[PBE] C15 LuFe2 (Fd-3m): net spin moment = 1.01 μB/atom; vs experimental value: saturation moment per atom = 0.99 μB (4.2 K, saturation magnetization)
[PBE+D3] Heusler LiPd2Ge: length of lattice vector a = 5.983 angstrom; vs experimental value: a = 6.01 Å (Heusler (L2_1A type), X-ray diffraction)
[RPBE] L12 YPd3 (Pm-3m): length of lattice vector a = 4.170 angstrom; vs experimental value: a = 4.076 Å (ordered Cu3Au type)
[optB88-vdW] monoclinic disodium hexatitanate (C2/m): length of lattice vector a = 15.128 angstrom, lattice parameter b = 3.742 angstrom, c lattice constant = 9.245 angstrom, β = 98.82 °
[HSE06] orthorhombic palladium diselenide (Pbca) (remark: the highest of several in any direction): LO phonon frequency at Γ = 266 1/cm
[r2SCAN] D024 ZrPd3: enthalpy of formation = -0.85 eV/atom; vs experimental value: formation enthalpy = -338 kJ/mol, or -0.875 eV per atom
[DD-r2SCANH with spin-orbit coupling] M'-YTaO4 (P2/c), on the r2SCAN structure: computed E_g^dir = 7.06 eV; vs experimental value: YTaO4 (C2/c): optical gap = 5.0 eV (single crystal, absorption edge from Tauc plots of polarized transmittance)
[r2SCAN+rVV10, corrected for spin-orbit coupling] chalcopyrite lithium indium ditelluride: enthalpy of formation = -0.74 eV/atom